Task: estimate the the Bethe-Salpeter equation (on r²SCAN's bands) result for Li6NHBr2 in Fm-3m.
Answer: binding energy of the lowest singlet exciton by the Bethe-Salpeter equation 0.704 eV

As measured, CuScO2 (R-3m) has an exciton binding of 0.38 eV (the top of a reported range from 0.3 eV).
Q: What does the Bethe-Salpeter equation (on r²SCAN's bands) give for 3R-copper scandium oxide?
A: The binding energy of the lowest singlet exciton by the Bethe-Salpeter equation is 0.280 eV, the separation of the first bright exciton from the lowest singlet is 0.000 meV, the total oscillator strength of the first bright exciton is 3.68 per nm³ and the best-polarised oscillator strength of the first bright exciton is 5.5 per nm³.